| compound | space group | system | theory | remark | result | experiment |
|---|---|---|---|---|---|---|
| GdScS3 | Pnma | - | r2SCAN0 | - | average volume per atom 22 Å³/atom | volume = 21.24 Å³/atom (diffraction) |
| orthorhombic BiTaO4 | - | - | r2SCAN0 | - | static dielectric constant κ 52 | BiTaO4 (phase not stated): static permittivity = 43.5 (ceramic, at microwave frequency) |
| Mg7Si4O14(OH)2 | C2 | - | B3LYP | - | isotropic shear modulus 89.6 GPa; aggregate Young's modulus 220 GPa; orientation-averaged Poisson's ratio 0.230 | - |
| phenacite (Be2SiO4) | - | - | DFT (r2SCAN) | - | isotropic shear modulus 104 GPa; aggregate Young's modulus 264 GPa; orientation-averaged Poisson's ratio 0.269; elastic tensor component C11 334 GPa; elastic tensor component C12 140 GPa; elastic tensor component C13 91.0 GPa | shear modulus = 98.9 GPa (isotropic average of measured elastic constants), C11 = 341.9 GPa (phenacite, single crystal, 298 K), C12 = 148 GPa, C13 = 136 GPa (phenacite, single crystal, 298 K) |
| CdCl2-type CoCl2 | - | - | rVV10 | - | average volume per atom 21 Å³/atom | volume = 21.09 Å³/atom (diffraction) |
| PdCrO2 | R-3m | - | hybrid DFT (HSE06) | - | elastic tensor component C33 571 GPa; elastic tensor component C44 52.9 GPa; elastic tensor component C66 83.0 GPa | - |
| Ba5Ta4O15 | P-3m1 | - | DFT-LDA | - | lattice parameter along the a axis 5.712 angstrom; unit-cell parameter c 11.631 angstrom | a = 5.789, c = 11.82 Å (298 K, powder X-ray diffraction) |
| Nd10OSe14 | I4_1/acd | - | vdW-DF2 | - | ΔHf -2.0 eV/atom | - |
| Sm2Mn3Sb4S12 | C2/m | - | revPBE | in its own antiferromagnetic order; 4f moments left out | magnetic moment 0.0 μB per atom | - |
| monoclinic Cu2GeS3 | - | - | hybrid DFT (HSE06) | - | calculated energy gap 1.4 eV | band gap = 1.59 eV (exciton photoluminescence) |
| rock-salt TmTe | Fm-3m | explicit 4f valence electrons | RPBE | - | calculated energy gap 0.0 eV | band gap = 0.35 eV |
| ScAlO3 perovskite | - | - | r2SCANh | - | average volume per atom 9 Å³/atom | volume = 9.30 Å³/atom (293 K, diffraction) |
| Th3N4 | R-3m | - | r2SCAN-L | - | lattice parameter along the a axis 3.876 angstrom; unit-cell parameter c 27.471 angstrom | a = 3.87, c = 27.39 Å (hexagonal) |
| NiTa2O6 | P42/mnm | - | HSEsol | - | calculated smallest direct gap 4.52 eV | - |
| cubic perovskite TlMnCl3 | Pm-3m | - | r2SCAN+rVV10 | - | elastic tensor component C33 74.1 GPa; elastic tensor component C44 19.0 GPa; elastic tensor component C66 19.0 GPa | - |
| dimorphite (As4S3) | - | - | revPBE | it relaxed far from the starting structure | lattice parameter along the a axis 11.944 angstrom; lattice constant b 11.298 angstrom; unit-cell parameter c 13.334 angstrom | a = 11.21, b = 9.9, c = 6.58 Å (diffraction, on the paper's own axes) |